Compound; Space group; Functional; Cell volume per atom [Å³/atom]; expt.
CaAlGe; I41md; DFT-r2SCAN; 22.6; -
NH4FeS2; C2/c; r2SCAN+rVV10; 12.8; -
full-Heusler Fe2TiSn; -; DFT-r2SCAN; 14.4; volume = 14.01 Å³/atom (diffraction)
tetragonal Cl1 Cr1 Li3 O4; P4/nmm; DFT-r2SCAN; 12.0; -